With r²SCAN0, we obtain for YIG (YIG) a shear modulus (isotropic average) of 84.2 GPa, an E (polycrystalline average) of 218 GPa, a Poisson's ratio of a randomly oriented polycrystal of 0.294, a second-order elastic constant C11 of 290 GPa, a second-order elastic constant C12 of 119 GPa and a second-order elastic constant C13 of 119 GPa. Experiment gives it a shear modulus of 78.1 GPa (garnet, 296 K, Hill average of single-crystal stiffnesses), a Young's modulus of 200.5 GPa (polycrystal, 295 K), a Poisson's ratio of 0.295 (garnet, 298 K, Hill average of single-crystal stiffnesses), a C11 of 269 GPa (garnet, single crystal, 298 K) and a C12 of 110.6 GPa (298 K, ultrasonic velocities).

Calculations on elemental silver with GGA-PBEsol yield a shear modulus (isotropic average) of 35.0 GPa, an E (polycrystalline average) of 95.7 GPa, a Poisson's ratio of a randomly oriented polycrystal of 0.366, a second-order elastic constant C11 of 144 GPa, a second-order elastic constant C12 of 107 GPa and a second-order elastic constant C13 of 107 GPa. In the lab, it shows a shear modulus of 30.3 GPa (fcc), a Young's modulus of 76 GPa (fcc, annealed), a Poisson's ratio of 0.37 (fcc, annealed), a C11 of 123 GPa and a C12 of 89.7 GPa (fcc, single crystal, 298 K).

With r²SCAN+D4, we obtain for wurtzite zinc sulphide a shear modulus (isotropic average) of 35.3 GPa, an E (polycrystalline average) of 92.4 GPa, a Poisson's ratio of a randomly oriented polycrystal of 0.309, a second-order elastic constant C11 of 130 GPa, a second-order elastic constant C12 of 61.1 GPa and a second-order elastic constant C13 of 46.7 GPa. Experiment gives it a shear modulus of 33.3 GPa (single crystal), a Young's modulus of 87.3 GPa (single crystal), a Poisson's ratio of 0.31 (single crystal), a C11 of 124 GPa (single crystal, ultrasonic), a C12 of 66.3 GPa and a C13 of 50.9 GPa.

With PBE+U, we obtain for Al2W3O12 (Pbcn) a shear modulus (isotropic average) of 39.7 GPa, an E (polycrystalline average) of 98.1 GPa, a Poisson's ratio of a randomly oriented polycrystal of 0.236, a second-order elastic constant C11 of 91.4 GPa, a second-order elastic constant C12 of 25.1 GPa and a second-order elastic constant C13 of 27.2 GPa.

With vdW-DF3-opt2, we obtain for ZrB12 (Fm-3m) a shear modulus (isotropic average) of 207 GPa, an E (polycrystalline average) of 481 GPa, a Poisson's ratio of a randomly oriented polycrystal of 0.161, a second-order elastic constant C11 of 440 GPa, a second-order elastic constant C12 of 135 GPa and a second-order elastic constant C13 of 135 GPa. As measured, it has a C11 of 443 GPa (low-temperature measurement) and a C12 of 129 GPa (low-temperature measurement).

With optB88-vdW, we obtain for gamma-nickel(II) orthosilicate a shear modulus (isotropic average) of 90.7 GPa, an E (polycrystalline average) of 238 GPa, a Poisson's ratio of a randomly oriented polycrystal of 0.309, a second-order elastic constant C11 of 337 GPa, a second-order elastic constant C12 of 142 GPa and a second-order elastic constant C13 of 142 GPa. Experimentally, it has a shear modulus of 106 GPa (spinel, single crystal, 298 K), a C11 of 366 GPa (single crystal, 293 K, Brillouin spectroscopy) and a C12 of 155 GPa (single crystal, 293 K, Brillouin spectroscopy). Experimentally, Ni2SiO4 (olivine, Pnma) has a Poisson's ratio of 0.29 (single crystal, 298 K, Hill average of single-crystal constants, Brillouin scattering).

With B3LYP, we obtain for alpha-beryllium hydride (Ibam) a shear modulus (isotropic average) of 22.7 GPa, an E (polycrystalline average) of 50.4 GPa, a Poisson's ratio of a randomly oriented polycrystal of 0.110, a second-order elastic constant C11 of 37.5 GPa, a second-order elastic constant C12 of -1.3 GPa and a second-order elastic constant C13 of 1.1 GPa.

With LDA, we obtain for chalcopyrite CuInSe2 (I-42d) a shear modulus (isotropic average) of 24.4 GPa, an E (polycrystalline average) of 65.6 GPa, a Poisson's ratio of a randomly oriented polycrystal of 0.343, a second-order elastic constant C11 of 88.8 GPa, a second-order elastic constant C12 of 60.0 GPa and a second-order elastic constant C13 of 60.1 GPa. When CuInSe2 (I-42d) is measured, the shear modulus is 21.81 GPa (polycrystal, 295 K, from pulse-echo speeds of sound), the Young's modulus is 68.8 GPa (chalcopyrite, ultrasound) and the Poisson's ratio is 0.35 (polycrystal, 295 K, from pulse-echo speeds of sound).

Calculations on karrooite (magnesium dititanate) (Cmcm) with r²SCANh yield a shear modulus (isotropic average) of 82.3 GPa, an E (polycrystalline average) of 215 GPa, a Poisson's ratio of a randomly oriented polycrystal of 0.305, a second-order elastic constant C11 of 342 GPa, a second-order elastic constant C12 of 162 GPa and a second-order elastic constant C13 of 116 GPa. When it is measured, the Young's modulus is 241 GPa (polycrystal).

With rVV10, we obtain for perovskite potassium magnesium trifluoride (Pm-3m) a shear modulus (isotropic average) of 47.1 GPa, an E (polycrystalline average) of 117 GPa, a Poisson's ratio of a randomly oriented polycrystal of 0.238, a second-order elastic constant C11 of 139 GPa, a second-order elastic constant C12 of 41.8 GPa and a second-order elastic constant C13 of 41.8 GPa. Experiment gives KMgF3 (Pm-3m) a shear modulus of 48.9 GPa (298 K, ultrasonic pulse superposition), a Poisson's ratio of 0.234 (cubic perovskite, 298 K, Hill average of single-crystal elastic constants, ultrasonic pulse), a C11 of 138 GPa and a C12 of 43.6 GPa.

With AM05, we obtain for calcium hexaboride (Pm-3m) a shear modulus (isotropic average) of 84.0 GPa, an E (polycrystalline average) of 213 GPa, a Poisson's ratio of a randomly oriented polycrystal of 0.267, a second-order elastic constant C11 of 443 GPa, a second-order elastic constant C12 of 7.2 GPa and a second-order elastic constant C13 of 7.2 GPa. In experiments on it, the Young's modulus is 451.11 GPa (293 K).

Calculations on Bi4Ge3O12 (I-43d) with r²SCAN+D3 yield a shear modulus (isotropic average) of 46.8 GPa, an E (polycrystalline average) of 112 GPa, a Poisson's ratio of a randomly oriented polycrystal of 0.199, a second-order elastic constant C11 of 128 GPa, a second-order elastic constant C12 of 29.0 GPa and a second-order elastic constant C13 of 29.0 GPa. In the lab, it shows a C11 of 115.8 GPa (single crystal, 298 K) and a C12 of 27 GPa (single crystal, 298 K).

Calculations on aragonite-type strontium carbonate with PBE+D3 yield a shear modulus (isotropic average) of 30.8 GPa, an E (polycrystalline average) of 79.0 GPa, a Poisson's ratio of a randomly oriented polycrystal of 0.284, a second-order elastic constant C11 of 73.6 GPa, a second-order elastic constant C12 of 31.7 GPa and a second-order elastic constant C13 of 41.5 GPa. In experiments on it, the shear modulus is 31 GPa (Brillouin scattering).

Calculations on RhCeAs (Pnma) with RPBE yield a shear modulus (isotropic average) of 28.2 GPa, an E (polycrystalline average) of 77.1 GPa, a Poisson's ratio of a randomly oriented polycrystal of 0.366, a second-order elastic constant C11 of 103 GPa, a second-order elastic constant C12 of 51.7 GPa and a second-order elastic constant C13 of 70.1 GPa.

Calculations on reedmergnerite (NaSi3BO8) with optB88-vdW yield a shear modulus (isotropic average) of 48.3 GPa, an E (polycrystalline average) of 120 GPa, a Poisson's ratio of a randomly oriented polycrystal of 0.238, a second-order elastic constant C11 of 216 GPa, a second-order elastic constant C12 of 15.1 GPa and a second-order elastic constant C13 of 50.4 GPa.

Calculations on defect stannite In2HgTe4 with r²SCAN+D3 yield a shear modulus (isotropic average) of 15.0 GPa, an E (polycrystalline average) of 38.4 GPa, a Poisson's ratio of a randomly oriented polycrystal of 0.282, a second-order elastic constant C11 of 42.6 GPa, a second-order elastic constant C12 of 27.8 GPa and a second-order elastic constant C13 of 21.3 GPa. When it is measured, the C11 is 43.1 GPa (defect stannite, single crystal, 77 K, ultrasonic), the C12 is 25.4 GPa (defect stannite, single crystal, 77 K, ultrasonic) and the C13 is 21.8 GPa (defect stannite, single crystal, 77 K or room temperature, ultrasonic pulse superposition).

Calculations on zinc-blende CdSe (F-43m) with rVV10 yield a shear modulus (isotropic average) of 13.1 GPa, an E (polycrystalline average) of 36.0 GPa, a Poisson's ratio of a randomly oriented polycrystal of 0.370, a second-order elastic constant C11 of 55.9 GPa, a second-order elastic constant C12 of 41.4 GPa and a second-order elastic constant C13 of 41.4 GPa. Experimentally, CdSe (F-43m) has a Young's modulus of 53 GPa (film, on GaSb (211)B substrate, nanoindentation). Experimentally, CdSe (P63mc) has a shear modulus of 15.29 GPa (polycrystal, 295 K, from pulse-echo speeds of sound) and a Poisson's ratio of 0.37.

With HSE, we obtain for A15 trimolybdenum silicide (Pm-3n) a shear modulus (isotropic average) of 150 GPa, an E (polycrystalline average) of 383 GPa, a Poisson's ratio of a randomly oriented polycrystal of 0.274, a second-order elastic constant C11 of 532 GPa, a second-order elastic constant C12 of 157 GPa and a second-order elastic constant C13 of 157 GPa. As measured, it has a Young's modulus of 304.11 GPa and a C11 of 505 GPa (single crystal, nanoindentation).

Calculations on Ta4AlC3 (P63/mmc) with rVV10 yield a shear modulus (isotropic average) of 146 GPa, an E (polycrystalline average) of 362 GPa, a Poisson's ratio of a randomly oriented polycrystal of 0.239, a second-order elastic constant C11 of 423 GPa, a second-order elastic constant C12 of 146 GPa and a second-order elastic constant C13 of 145 GPa. As measured, it has a shear modulus of 132 GPa, a Young's modulus of 324 GPa and a Poisson's ratio of 0.23 (β).

With BEEF-vdW, we obtain for SnMn3 (P63/mmc) a shear modulus (isotropic average) of 53.4 GPa, an E (polycrystalline average) of 128 GPa, a Poisson's ratio of a randomly oriented polycrystal of 0.198, a second-order elastic constant C11 of 159 GPa, a second-order elastic constant C12 of 48.9 GPa and a second-order elastic constant C13 of 26.0 GPa. Experimentally, it has a C13 of 18.1 GPa (hexagonal kagome, antiferromagnetic, single crystal, 300 K, resonant ultrasound spectroscopy).

Calculations on cubic yttria (Ia-3) with revPBE yield a shear modulus (isotropic average) of 61.2 GPa, an E (polycrystalline average) of 159 GPa, a Poisson's ratio of a randomly oriented polycrystal of 0.297, a second-order elastic constant C11 of 201 GPa, a second-order elastic constant C12 of 95.4 GPa and a second-order elastic constant C13 of 95.4 GPa. Experimentally, Y2O3 (Ia-3) has a shear modulus of 69.6 GPa (ceramic, 298 K, extrapolated to zero porosity), a Young's modulus of 170 GPa (ceramic), a Poisson's ratio of 0.3, a C11 of 223.6 GPa (single crystal, 295 K, Brillouin spectroscopy) and a C12 of 101 GPa (cubic, single crystal, 298 K).

With r²SCAN+D4, we obtain for gallium(III) arsenide a shear modulus (isotropic average) of 48.4 GPa, an E (polycrystalline average) of 120 GPa, a Poisson's ratio of a randomly oriented polycrystal of 0.234, a second-order elastic constant C11 of 120 GPa, a second-order elastic constant C12 of 52.5 GPa and a second-order elastic constant C13 of 52.5 GPa. Measurements on it find a shear modulus of 46.6 GPa, a Young's modulus of 120 GPa (zincblende), a Poisson's ratio of 0.24, a C11 of 118.77 GPa (zincblende, single crystal, 298 K, adiabatic) and a C12 of 53.84 GPa (single crystal, 298 K).

With HSE06+D3, we obtain for NbIr (P4/mmm) a shear modulus (isotropic average) of 131 GPa, an E (polycrystalline average) of 344 GPa, a Poisson's ratio of a randomly oriented polycrystal of 0.319, a second-order elastic constant C11 of 532 GPa, a second-order elastic constant C12 of 177 GPa and a second-order elastic constant C13 of 218 GPa. As measured, NbIr (P4/mmm) has a Young's modulus of 268 GPa (L1_0).

With HSEsol, we obtain for scheelite-type barium molybdate (I41/a) a shear modulus (isotropic average) of 27.1 GPa, an E (polycrystalline average) of 71.4 GPa, a Poisson's ratio of a randomly oriented polycrystal of 0.320, a second-order elastic constant C11 of 103 GPa, a second-order elastic constant C12 of 59.5 GPa and a second-order elastic constant C13 of 46.6 GPa.